DFT results

Hg2MgS3 (Imm2, no. 44), electron transport
functional: r2SCAN with spin–orbit coupling
Seebeck coefficient at 900 K (doping 1e+18 per cm³): -392 μV/K
Seebeck coefficient at 900 K (doping 1e+19 per cm³): -209 μV/K
Seebeck coefficient at 900 K (doping 1e+20 per cm³): -77 μV/K

FeO8RbS2 (P-3, no. 147)
functional: r2SCAN+U
vibrational free energy (50 K): 89 meV/atom
vibrational free energy (100 K): 86 meV/atom
vibrational free energy (200 K): 76 meV/atom
vibrational free energy (298 K): 59 meV/atom
vibrational free energy (600 K): -25 meV/atom
vibrational free energy (1000 K): -188 meV/atom

AlBa2H7 (C2/c, no. 15), calculated at 600 K
functional: DFT-r2SCAN
lattice thermal conductivity (a): 2.3 W/(m K)
lattice thermal conductivity (b): 1.7 W/(m K)
lattice thermal conductivity (c): 2.0 W/(m K)

TiS3 (Cmcm)
functional: r2SCAN with spin–orbit coupling
remark: The undoped crystal's own electrons and holes change the coefficient by 10 μV/K or more up to 10¹⁹ per cm³ at 600 K and up to 10¹⁹ at 900 K, and the second set's often at heavier doping and lower temperature too. Those values hang on the gap, and on giving electrons and holes the same relaxation time. r2SCAN usually makes a gap too narrow. HSE06 gives these bands a gap of 1.00 eV
undoped Seebeck coefficient (c, 300 K): -238 μV/K
undoped Seebeck coefficient (c, 600 K): -146 μV/K
undoped Seebeck coefficient (c, 900 K): -85 μV/K

SnHPO4 (P21/c)
functional: DFT-HSE06
electronic permittivity: 3.28
refractive index: 1.81
birefringence: 0.059
reflectance below the gap: 0.083
electronic polarisability: 9.05 Å³ per formula unit

cubic trisodium hexahydroaluminate
functional: DFT-r2SCAN
remark: has imaginary modes; without LO-TO splitting
highest zone-center phonon: 1733 cm-1
expt.: Na3AlH6 (P21/c): highest zone-centre phonon = 1556 cm⁻¹ (Raman)

CoLaN3 (P-1, no. 2)
functional: r2SCAN and HSE06
highest polar longitudinal frequency: 1862 cm-1

AuLaSn (F-43m, no. 216), calculated at 600 K
functional: DFT-r2SCAN
median free path (heat carriers): 28 nm
median speed (heat carriers): 1.8 km/s
median lifetime (heat carriers): 10 ps

FGaO4S (P-1, no. 2)
functional: DFT-r2SCAN
strongest infrared line: 1146 cm-1
strongest infrared line's intensity: 1163 km/mol
total infrared intensity: 4331 km/mol
highest polar longitudinal frequency: 1269 cm-1

BiSe3Y (R3m, no. 160)
functional: r2SCAN and r2SCAN+rVV10
remark: signs depend on the cell's orientation
electrons' part of the Pockels coefficient (r33): 6.38 pm/V
electrons' part of the Pockels coefficient (r22): -3.12 pm/V
electrons' part of the Pockels coefficient (r51): -2.63 pm/V
electrons' part of the Pockels coefficient (r13): -1.80 pm/V

InSbTe3 (P21/m, no. 11)
functional: r2SCAN+rVV10
remark: without LO-TO splitting
highest zone-center phonon: 174 cm-1

Br8Cd3Na2 (C2/m, no. 12)
functional: r2SCAN+rVV10
rms displacement at 298 K (Na, a): 0.185 Å
rms displacement at 298 K (Na, b): 0.169 Å
rms displacement at 298 K (Na, c): 0.206 Å
rms displacement at 298 K (Cd, a): 0.180 Å
rms displacement at 298 K (Cd, b): 0.154 Å
rms displacement at 298 K (Cd, c): 0.150 Å

InO8RbSe2 (R-3, no. 148)
functional: DFT-r2SCAN
vibrational free energy (50 K): 68 meV/atom
vibrational free energy (100 K): 65 meV/atom
vibrational free energy (200 K): 52 meV/atom
vibrational free energy (298 K): 30 meV/atom
vibrational free energy (600 K): -70 meV/atom
vibrational free energy (1000 K): -257 meV/atom

C6H4BrCu2N5 (Cc), electrons
functional: r2SCAN with spin–orbit coupling
remark: The undoped crystal's own electrons and holes change the coefficient by 10 μV/K or more up to 10¹⁸ per cm³ at 900 K, and the second set's often at heavier doping and lower temperature too. Those values hang on the gap, and on giving electrons and holes the same relaxation time. r2SCAN usually makes a gap too narrow. HSE06 gives these bands a gap of 2.37 eV; The electrons are so heavy that they may hop rather than move in bands, which the calculation assumes
Seebeck coefficient at 600 K (doping 1e+18 per cm³): -772 μV/K
Seebeck coefficient at 600 K (doping 1e+19 per cm³): -574 μV/K
Seebeck coefficient at 600 K (doping 1e+20 per cm³): -375 μV/K
Seebeck coefficient at 600 K (doping 1e+21 per cm³): -176 μV/K

CoMn2Sn (Imm2, no. 44)
functional: DFT-r2SCAN
remark: without LO-TO splitting
highest zone-center phonon: 254 cm-1

B2 ZrRu (Pm-3m)
functional: DFT-r2SCAN
phonon energy below which half of the resistivity at 77 K lies: 20 meV